Computed values

Mn3Co2O5 (R-3m), -1.5% biaxial strain in the (11-20) plane by DFT-PBE => calculated band gap 0.0 eV
hcp magnesium (P6$_{3}$/mmc), external pressure of 6 GPa by revTPSS => calculated band gap 0.0 eV; vs experimental value: Mg (P63/mmc) at ambient pressure: band gap 0 eV (a metal, no gap)
AlBNP (P3m1) by DFT (r2SCAN) => calculated band gap 0.0 eV
PtTiS$_{2}$Se$_{2}$, isolated sheet, at the lattice parameters of SnPtS$_{2}$Se$_{2}$ by GLLB-SC => calculated band gap 1.0 eV
bismuth scandate (BiScO$_{3}$) (R3c), biaxially strained by -0.5% in the (0001) plane by hybrid DFT (HSE06) => calculated band gap 4.2 eV
ordered Hf$_{0.5}$Zr$_{0.5}$S$_{2}$ (P2$_{1}$/m) by hybrid DFT (HSE06) => calculated band gap 1.7 eV
ZrHfSr$_{2}$O$_{6}$ (P4/mmm), external pressure of 5 GPa by DFT-PBEsol => calculated band gap 3.5 eV
Ge2Sb2Se2Te3 (Cm), -0.75% biaxial strain in the (100) plane by DFT (r2SCAN) (remark: doubtful: so small a gap may close between the k-points) => calculated band gap 0.1 eV
tin selenide (SnSe), isolated sheet by DFT-PBE => calculated band gap 1.1 eV
Na4AgF3Br2 (Immm), +2% uniaxial strain along [010] by DFT-PBE => calculated band gap 1.6 eV
SnTa$_{3}$S$_{8}$, isolated sheet, at the lattice parameters of Ti$_{3}$SnS$_{8}$ by DFT (r2SCAN) => calculated band gap 0.0 eV
Ta$_{2}$LiRbO$_{6}$ (Fm$\bar{3}$m) by HSE06@PBE => calculated band gap 4.0 eV
SnMg$_{3}$O$_{4}$ (Cmmm), at the lattice parameters of Mg$_{3}$ZnO$_{4}$ by DFT-PBE => calculated band gap 0.2 eV
ordered W$_{0.5}$Mo$_{0.5}$O$_{3}$ (Pmm2), biaxially strained by -2% in the (010) plane by mBJ => calculated band gap 1.1 eV
InGaAlN3 (P3m1), +3.6% uniaxial strain along [0001], other dimensions held by HSE06@PBE => calculated band gap 1.3 eV
Al$_{2}$NiCo (P4/mmm), +2.4% biaxial strain parallel to (100), zero out-of-plane strain by DFT-PBE => calculated band gap 0.0 eV
Ga$_{4}$As$_{3}$Bi (Pmm2), biaxially strained by -1.5% in the (001) plane by PBE+D3(BJ) => calculated band gap 0.0 eV
B2Al2Sb3As (R3m) by TPSS => calculated band gap 0.0 eV
HfY$_{2}$GeO$_{7}$ (Cm), external pressure of 5 GPa by r²SCANh => calculated band gap 3.8 eV
Li3NbS4 (P-43m) by HSEsol => calculated band gap 3.8 eV
Ti$_{2}$PbSrO$_{6}$ (P4/mmm), biaxially strained by -2% in the (001) plane by HSE03 => calculated band gap 2.8 eV; vs experimental value: Pb0.5Sr0.5TiO3 (alloy): optical gap 3.55 eV (film)
WZrSe$_{4}$ (P2/m) by rev-vdW-DF2 => calculated band gap 0.0 eV
NbTaLi$_{2}$O$_{6}$ (C2), ε_[010] = +0.5%, uniaxial by HSE06@PBE => calculated band gap 5.8 eV
MgGdNi4 (F-43m) by LAK => calculated band gap 0.0 eV
NiMn$_{2}$SSe$_{2}$ (P3m1) by DFT-PBEsol => calculated band gap 0.0 eV
In$_{2}$NBr (P$\bar{6}$m2) by hybrid DFT (HSE06) => calculated band gap 0.0 eV
hexagonal lanthanum oxysulfide, biaxially strained by +2.4% in the (11$\bar{2}$0) plane by GW (G0W0@PBE) => calculated band gap 4.4 eV
hexagonal diamond Si (P63/mmc), +1% uniaxial strain along [1-100] by PBE0 => calculated band gap 1.6 eV; vs experimental value: unstrained Si (4-layer polytype, P63/mmc): band gap 1.2 eV (optical transmission)
TaWMo2P4 (Pmm2), +1.6% biaxial strain in the (001) plane, other dimensions held by revPBE+SOC => calculated band gap 0.0 eV
Ga5BN4Sb2 (P3m1) by hybrid DFT (HSE06) => calculated band gap 0.0 eV
ZrMoSe3Te (P3m1), -2.4% biaxial strain in the (0001) plane, other dimensions held by rev-vdW-DF2 => calculated band gap 0.0 eV
half-Heusler BiNiSc (F$\bar{4}$3m) by GW (G0W0@PBE) => calculated band gap 0.5 eV